DFT results

Q: What does r2SCAN give for the (001) facet of stranskiite (Zn2CuAs2O8) (6.3 Å film)?
A: The ionisation energy is 7.84 eV.

Q: What does PBEsol give for Na8TeSeO10 [P1] (remark: doubtful: it includes the strain energy of another functional's geometry)?
A: The mixing energy relative to Na4TeO5 and Na4SeO5 in the P-1 structure is 0.852 meV/atom.

Q: What does PBE+D3(BJ) give for nitrogen at the sulfur position in 2H-WSSe [P63mc, hexagonal] (1 in 8)?
A: The theoretical energy gap between occupied and unoccupied states is 0.000 eV.

Task: estimate the LAK result for Al4NiIr2Ru [R-3m, rhombohedral] (remark: doubtful).
Answer: mean density of states in a window of roughly ±0.4 eV centred on EF 0.353 states/eV per atom

Task: estimate the rSCAN result for the neutral lithium interstitial in Al4GaInP6 [C222, orthorhombic] (24-atom cell).
Answer: theoretical widest band gap in the vicinity of the Fermi level 1.857 eV and theoretical energy gap between occupied and unoccupied states 0.000 eV

Task: estimate the PBEsol result for a neutral vacant copper site (6-fold site) in Cu8PdMg3 [P-4m2, tetragonal] (24-atom cell).
Answer: mean density of states in a window of roughly ±0.4 eV centred on EF 0.350 states/eV per atom

Task: estimate the HSEsol result for ZnCo2MnF8 [Pm, monoclinic].
Answer: theoretical electronic band gap 4.19 eV

Q: What does HSE03 give for ordered Sn0.5Si0.5O2 [P2, monoclinic]?
A: The theoretical electronic band gap is 4.03 eV.

Q: What does r2SCAN give for the (100) surface of Ti2PtNiSi2 [Pmn21] (7.4 Å film)?
A: The surface energy γ is 2.55 J/m^2.

Q: What does r2SCAN+D3(BJ)-ATM give for the ordered Mg0.5Zn0.5O(11-20) surface [R-3m, rhombohedral] (4.5 Å film)?
A: The surface energy γ is 2.41 J/m^2.

Q: What does HSE06 give for a two-dimensional crystal of BN?
A: The theoretical electronic band gap is 5.60 eV.

Task: estimate the PBE result for β-tin Ge [I41/amd, tetragonal].
Answer: atomic volume 19.4 A^3/atom
In experiments on Ge (Fd-3m), the volume is 22.64 Å³/atom (298 K, diffraction).

Q: What does LDA give for the (100) surface of RhCuF8 [Imm2] (9.3 Å film) (remark: doubtful)?
A: The total magnetic moment per atom is 0.32 μ_B/atom.

Task: estimate the PBE result for the Zn2CaAs2(11-20) surface [P-3m1, trigonal] (4.2 Å film).
Answer: surface energy γ 0.55 J/m^2

Q: What does PBEsol give for a neutral vacant silicon site in ordered Ge0.75Si0.25 [C2/m, monoclinic] (under +0.8% of biaxial strain in the (100) plane ({111} on the underlying cubic axes), 32-atom cell)?
A: The mean outward relaxation of the nearest neighbours around the defect is -0.307 Å and the maximum host-atom displacement Δr_max is 0.395 Å.

Q: What does LDA give for a neutral gallium antisite on the arsenic site in GaAlAsBi [R3m, rhombohedral] (28-atom cell, from the pure elements)?
A: The E_f is 1.12 eV.